When CdGa2Te4 in P-42m is calculated with HSE06, the absorption edge at α = 10 μm⁻¹ is 2.394 eV, the power reflection coefficient at 589 nm is 29.50 %, the refractive index at 589 nm is 3.346, the imaginary part of the refractive index at 589 nm is 0.307, the refractive index at 193 nm is 1.779 and the imaginary part of the refractive index at 193 nm is 2.397. Experimentally, CdGa2Te4 (I-4) has a refractive index of 3 (spectroscopic ellipsometry).

We ran GGA-PBEsol on LuTaSe4 in P2/c and found that its absorption edge at α = 10 μm⁻¹ is 1.077 eV, its power reflection coefficient at 589 nm is 40.93 %, its refractive index at 589 nm is 3.615, its imaginary part of the refractive index at 589 nm is 1.783, its refractive index at 193 nm is 1.749 and its imaginary part of the refractive index at 193 nm is 2.050.

When InSO3H in P-1 (on the lattice of InSeO3H) is calculated with r²SCAN, the absorption edge at α = 10 μm⁻¹ is 3.833 eV, the power reflection coefficient at 589 nm is 12.69 %, the refractive index at 589 nm is 2.100, the imaginary part of the refractive index at 589 nm is 0.100, the refractive index at 193 nm is 2.069 and the imaginary part of the refractive index at 193 nm is 0.905.

When AlAsB2N2 in No. 156 is calculated with r²SCAN, the absorption edge at α = 10 μm⁻¹ is 3.656 eV, the power reflection coefficient at 589 nm is 20.99 %, the refractive index at 589 nm is 2.691, the imaginary part of the refractive index at 589 nm is 0.031, the refractive index at 193 nm is 3.149 and the imaginary part of the refractive index at 193 nm is 1.125.